- LiLu2Pt [Fm-3m, No. 225]: rSCAN calculated electronic band gap 0.0 eV
- vacancy-ordered double perovskite Cl6Cs2Sn [Fm-3m, No. 225], ε_biax = -1% in the (110) plane: DFT-PBE effective mass of electrons 0.67 m0
- Li3Pb [Fm-3m]: DFT-PBE V/N 19 A^3/atom [observed: volume = 18.69 Å³/atom (diffraction)]
- ordered Hf0.5Zr0.5O2 [P-4m2, No. 115], +2.4% (001) biaxial strain, out-of-plane dimension fixed: DFT-PBEsol ΔE vs. the undeformed cell 22.32 meV/atom, mean in-plane stress (negative in compression) 13.45 GPa
- In2Mg5 [C2/m, No. 12], ε_biax = +2% in the (100) plane: DFT-PBEsol (remark: doubtful) ΔE vs. the undeformed cell 3.879 meV/atom
- Ir2Sb [Fm-3m]: DFT-PBEsol mean density of states in a window of roughly ±0.2 eV centred on E_F 0.327 states/eV per atom, mean carrier speed at the Fermi energy 9.901 10⁵ m/s, Voigt–Reuss–Hill shear modulus 69.03 GPa, Hill Young's modulus E_H 187.6 GPa, C11 324.7 GPa, C12 169.8 GPa
- NaNbS2 [P6_3/mmc, No. 194], ε_biax = -0.75% in the (0001) plane: DFT-PBE ε_zz (z normal to the (0001) plane) 0.448 %
- CsPb4As3 [P4/mmm]: DFT-PBEsol V/N 34 A^3/atom
- HfO8Sn3 [Cm, No. 8]: MACE-MPA-0+D3(BJ) (machine-learned potential) E_f -2.2 eV atom⁻¹
- PrYAl4 [F-43m], +1% biaxial strain in the (001) plane: DFT-PBE net magnetization 0.4 μB per atom
- InN4Sc2Y [I4/mmm, No. 139]: DFT-PBEsol E_f -1.4 eV atom⁻¹
- In2GaAlO6 [Cm]: MACE-MPA-0 (machine-learned potential) E_f -2.1 eV atom⁻¹
- Si2TiV [Cmmm, No. 65], fixed HfTiSi2 cell: LDA (VWN) mean density of states in a window of roughly ±0.2 eV centred on E_F 0.898 states/eV per atom
- Mg [Fm-3m]: optB88-vdW C44 18.60 GPa, VRH Poisson's ratio 0.310, polycrystalline P-wave velocity 5.346 km s⁻¹, shear sound speed (polycrystalline) 2.805 km s⁻¹, Debye temperature (elastic) 329.5 K [observed: Mg (P63/mmc): longitudinal speed of sound = 5823 m/s (293 K), transverse speed of sound = 3050 m/s (mean value); Mg (hcp, P63/mmc): Poisson's ratio = 0.28; Mg (phase not stated): Debye temperature = 320 K (100 to 300 K, calorimetric, chosen to fit specific heat at 100-300 K)]
- MgN2O6 [Pa-3]: DFT-PBEsol V/N 12 A^3/atom
- LuO8Si2Ta [I-4m2, No. 119]: DFT-PBEsol (remark: doubtful) orientationally averaged effective hole mass (harmonic average) 5.455 m0
- ordered CdTe0.5Se0.5 [Cm, No. 8]: DFT-r2SCAN effective mass of electrons 0.09 m0
- O8Ti2VW [Cmmm, No. 65]: DFT-PBEsol (remark: not the ground state) V/N 10 A^3/atom
- BiCrMoSb3 [Pm, No. 6]: DFT-PBEsol lattice parameter along the a axis 6.179 Å, b-axis length 3.217 Å, lattice constant c 6.972 Å, calculated density 8.656 g cm⁻³, average nearest-neighbor distance 2.712 Å, lattice parameter β (conventional cell) 91.39 degrees
- MnCoS [P-43m]: BLYP (remark: doubtful: it includes the strain energy of another functional's geometry) E_f 0.2 eV atom⁻¹
- θ-TaN [P-6m2]: rev-vdW-DF2 V/N 11 A^3/atom [observed: volume = 10.78 Å³/atom (diffraction)]
- wurtzite AlN [P6_3mc, No. 186], at 3 GPa: r²SCAN+D4 frequency of the lowest Γ-point optical mode (negative values denote imaginary frequencies) 249.8 cm-1, mean clamped-ion dielectric constant 4.168, n_avg (long-wavelength limit, mean over directions) 2.042, optical birefringence (extraordinary minus ordinary) 0.048 [observed: AlN (P63mc) at ambient pressure: electronic permittivity = 4.6, refractive index = 2.15 (infrared)]
- ordered Ge0.25Si0.75O2 [C2, No. 5], +2.4% axial strain in the [010] direction: DFT-PBEsol ΔE vs. the undeformed cell 0.761 meV/atom, applied uniaxial stress (σ > 0 for tension) 1.092 GPa
- Ge5Si7 [Cm, No. 8]: DFT-r2SCAN orientationally averaged effective hole mass (harmonic average) 0.186 m0